First-principles data

With SevenNet-0+D3(BJ) (machine-learned potential), we obtain for BiSBr (space group #156) a mean atomic volume of 29.1 Å3/atom. As measured, BiSBr (Pnma) has a volume of 26.00 Å³/atom (diffraction).
With r2SCAN+rVV10, we obtain for SiS2-type BeI$_{2}$ a mean atomic volume of 34.2 Å3/atom. Experimentally, it has a volume of 34.29 Å³/atom (diffraction).
With rev-vdW-DF2, we obtain for ZnLuNO (space group #51) a mean atomic volume of 13.5 Å3/atom.
Calculations on K2SiH6 (space group P-3m1) with DFT-LDA yield a mean atomic volume of 11.1 Å3/atom.
Calculations on Mg$_{3}$TaN$_{3}$ (space group #63) with LDA+SOC yield a mean atomic volume of 12.6 Å3/atom.
With GGA-PBEsol, we obtain for α-quartz SiO2 (space group P3221) a mean atomic volume of 12.9 Å3/atom. Experimentally, it has a volume of 12.62 Å³/atom (diffraction).
With MS-B86bl, we obtain for AgBi$_{3}$O$_{6}$ (space group #10) a mean atomic volume of 15.7 Å3/atom.
Calculations on B1 AgCl ([111] axis strained uniaxially by +1.6%) with GGA-PBEsol yield a mean atomic volume of 20.2 Å3/atom. Experimentally, unstrained AgCl (Fm-3m) has a volume of 21.33 Å³/atom (diffraction).
With DFT-LDA, we obtain for ordered GaP$_{0.5}$Sb$_{0.5}$ (space group #12) a mean atomic volume of 19.4 Å3/atom.
Calculations on MnCuZn$_{6}$ (space group #123) ((001) plane strained biaxially by +2%) with r²SCAN yield a mean atomic volume of 13.7 Å3/atom.
With GGA-PBEsol, we obtain for SrYAuS$_{3}$ (space group #63) a mean atomic volume of 21.9 Å3/atom.
With GGA-PBEsol, we obtain for Y2SnN (space group R-3m) a mean atomic volume of 20.2 Å3/atom.
Calculations on YTi$_{2}$InC (space group #123) with SOGGA yield a mean atomic volume of 17.3 Å3/atom.
With HSE06+D3(BJ), we obtain for InSbS$_{3}$ (space group #36) ([010] axis strained uniaxially by +1.2%) a mean atomic volume of 22.8 Å3/atom.
With r²SCAN, we obtain for NbAl$_{5}$ (space group #8) a mean atomic volume of 16.2 Å3/atom.
With GGA-PBEsol, we obtain for Mo$_{2}$Ru$_{3}$Ir$_{2}$Rh (space group #38) a mean atomic volume of 13.9 Å3/atom.
Calculations on SiSSe (space group #12) with r2SCAN+D3(BJ) yield a mean atomic volume of 26.1 Å3/atom.
With MACE-MPA-0 (machine-learned potential), we obtain for Al4NP2As (space group Cm) a mean atomic volume of 18.2 Å3/atom.
With r2SCAN+D3(BJ), we obtain for Sn3S4Se2 (space group P3m1) a mean atomic volume of 24.1 Å3/atom.
With PET-OMat-S (machine-learned potential), we obtain for NbNiCo4 (space group F-43m) a mean atomic volume of 12.0 Å3/atom.
With GGA-PBEsol, we obtain for Mg$_{3}$Sc$_{3}$Zn$_{2}$Al (space group #189) a mean atomic volume of 19.6 Å3/atom.
Calculations on ScSbS (space group P4/nmm) with r²SCAN yield a mean atomic volume of 22.7 Å3/atom.
With GGA-PBEsol, we obtain for ordered CdSi$_{0.5}$Ge$_{0.5}$N$_{2}$ (space group #82) a mean atomic volume of 12.3 Å3/atom.
With r²SCAN, we obtain for K$_{2}$NiSe$_{2}$ (space group #71) a mean atomic volume of 25.6 Å3/atom.